First-principles data

| Formula | Space group | Case | Theory | Remark | Result | experimental value |
|---|---|---|---|---|---|---|
| Co4B6O13 | I-43m | - | r²SCAN+U | - | calculated energy gap 3.64 eV | - |
| NaAlSiS4 | I-4 | - | DFT-PBE | - | crystal density 2.02 g cm⁻³; cohesive energy 4.03 eV atom⁻¹ | - |
| Ga2PdLa | Cmcm | - | DFT (r2SCAN) | - | ΔEf -0.80 eV atom⁻¹ | - |
| TaVO4 | Cmmm | - | DFT-PBE | - | net magnetic moment μ 0.33 μ_B/atom | - |
| HfEuLiF7 | Cmcm | - | r²SCAN+U, with Eu²⁺ and U = 5 eV | - | position of the lowest unoccupied 4f level (r2SCAN+U) 13.9 eV; uppermost filled 4f level position calculated with r2SCAN + Hubbard U 2.9 eV | - |
| Pt3PdSe4 | Cmmm | - | hybrid DFT (HSE06) | - | calculated minimum vertical gap between the valence and conduction bands 1.02 eV | - |
| CrBiCs5O3 | P21/m | - | DFT (r2SCAN) | - | ΔEf -1.36 eV atom⁻¹ | - |
| Ba2GaUO6 | Fm-3m | - | r²SCAN+U | - | crystal density 7.80 g cm⁻³ | - |
| CdNa2H4 | Ama2 | - | DFT (r2SCAN) | - | volume per atom 14.2 Å³ per atom | - |
| Ta2Li2CN2 | R-3m | - | DFT (r2SCAN) | - | net magnetic moment μ 0.00 μ_B/atom | - |
| NiFeW2Si2 | Cmcm | ISPIN = 1 | DFT (r2SCAN) | - | bulk modulus B 298 GPa | - |
| ZnIr2Hf2 | P4/mbm | - | DFT-PBE | - | ΔEf -0.64 eV atom⁻¹ | - |
| ScCuLa2O6 | P21/c | - | DFT (r2SCAN) | - | largest atomic magnetic moment 1.03 μB; saturation magnetization 0.00 T; energy of the lowest non-ferromagnetic order relative to the ferromagnetic state -18 meV per magnetic atom | - |
| Sc2V3C5 | C2/m | - | DFT-PBE | - | G-modulus 156 GPa; modulus of elasticity 380 GPa | - |
| cubic UO2 | - | - | DFT (r2SCAN) | - | volume per atom 13.6 Å³ per atom | volume = 13.63 Å³/atom (diffraction) |
| BeLiP | P4/nmm | - | LAK | - | crystal density 1.98 g cm⁻³; decomposition energy ΔEd (compound minus competing phases) -119 meV atom⁻¹ | density = 1.98 g/cm³ (anti-PbFCl type) |
| MoTaSe4 | Pm | - | r²SCAN+rVV10 | - | crystal density 7.69 g cm⁻³; total density of states (TDOS) at EF 0.05 per eV per atom | - |
| In2CuLiSe4 | I-4 | - | hybrid DFT (HSE06) | - | calculated minimum vertical gap between the valence and conduction bands 1.57 eV | In2CuLiSe4 (alloy, I-42d): band gap = 1.5 eV |
| B2S2O9 | C2 | - | r²SCAN+rVV10 | - | ΔEf -1.78 eV atom⁻¹ | - |
| BiBa2AgO6 | R-3 | - | DFT-PBE | - | crystal density 7.35 g cm⁻³; decomposition energy ΔEd (compound minus competing phases) 69 meV atom⁻¹; cohesive energy 4.21 eV atom⁻¹; total density of states (TDOS) at EF 0.31 per eV per atom | - |
| K2RuTaO6 | P4/mmm | - | DFT (r2SCAN) | - | volume per atom 12.2 Å³ per atom | - |
| Be2CaF6 | P2 | - | DFT (r2SCAN) | - | net magnetic moment μ 0.00 μ_B/atom | - |
| Tl8Rb2S5 | C2 | - | r²SCAN+rVV10 | - | net magnetic moment μ 0.00 μ_B/atom | - |
| Ni4SiB | P-6 | - | DFT-PBEsol | - | net magnetic moment μ 0.00 μ_B/atom | - |
| ReMoWB6 | P3m1 | - | DFT (r2SCAN) | - | crystal density 10.73 g cm⁻³; cohesive energy 6.88 eV atom⁻¹; total density of states (TDOS) at EF 0.27 per eV per atom | - |
| As2O3 | C2 | - | r²SCAN+D4 | - | ΔEf -1.28 eV atom⁻¹ | As2O3 (phase not stated): formation enthalpy = -157 kcal/mol (298 K) |
| ZnTe | P6422 | - | r²SCAN+rVV10 | - | net magnetic moment μ 0.00 μ_B/atom | - |
| HgCu2I4 | I-42m | gap: HSE06, wavelength: 1550, thickness: 500 | r²SCAN+rVV10 with independent particles and HSE06's gap, at long wavelengths | - | static refractive index in the independent-particle approximation 2.44; Δn(ω→0) in the IPA 0.010 | - |
| Na2La3O10B3 | Cm | - | DFT (r2SCAN) | - | volume per atom 13.9 Å³ per atom | - |
| MnCsSb | P4/nmm | - | DFT (r2SCAN) | - | crystal density 4.98 g cm⁻³; decomposition energy ΔEd (compound minus competing phases) -117 meV atom⁻¹; cohesive energy 2.69 eV atom⁻¹ | - |
| SnAlTa6 | Pm-3 | - | DFT-PBE | - | crystal density 14.00 g cm⁻³; cohesive energy 6.99 eV atom⁻¹; total density of states (TDOS) at EF 1.56 per eV per atom | - |
| ScHoS3 | R32 | gap: HSE06, wavelength: 589, thickness: 500 | PBE with independent particles and HSE06's gap, at 589 nm | 4f levels left out | refractive index n at 589 nm (below the direct band gap) 2.78; birefringence Δn at 589 nm for a photon energy below the direct gap 0.016 | - |